We ran PBE on MgAg [Pm-3m] (in the MgPd lattice) and found that its mean distance to the closest neighbouring atom is 2.761 Å and its mean distance between the silver site and the 8 closest atoms is 2.761 Å.
We ran HSEsol on a 2D form of copper difluoride (CuF2) (under an in-plane biaxial strain of -1.2%) and found that its maximum spin magnetic moment on a single atom is 0.805 Bohr magnetons.
Experiment gives unstrained BN (F-43m) a volume of 5.91 Å³/atom (diffraction). We ran r2SCAN+rVV10 on BN [Fmm2] (-2% uniaxial strain along [010]) and found that its volume per atom is 8.7 Å3/atom.
We ran LDA on CsTiSSe [Pmm2] and found that its unit-cell parameter a is 3.914 Å, its lattice parameter b is 4.077 Å, its unit-cell parameter c is 7.796 Å, its mass density is 3.895 g/cc and its mean distance to the closest neighbouring atom is 2.570 Å.
We ran PBE on GeHf2O6 [C2] and found that its G_VRH is 12.24 GPa, its VRH Young's modulus is 24.95 GPa, its Poisson's ratio νH in the Hill approximation is 0.020, its longitudinal wave velocity of the polycrystalline aggregate is 2.339 km/s and its vt (polycrystal) is 1.637 km/s.
We ran MACE-MPA-0 (machine-learned potential) on Sr2HfSnO6 [P4/m] and found that its G_VRH is 89.64 GPa, its VRH Young's modulus is 222.9 GPa, its elastic stiffness constant C11 is 240.3 GPa, its elastic stiffness constant C12 is 87.20 GPa, its elastic stiffness constant C13 is 87.71 GPa and its elastic stiffness constant C33 is 304.5 GPa.
When CoPtSi2 [P21] is calculated with r2SCAN, the DOS within ~0.2 eV of EF is 0.372 states/eV per atom.
We ran MACE-MPA-0 (machine-learned potential) on RuFeNiAl [F-43m] and found that its E_f is -0.30 eV per atom.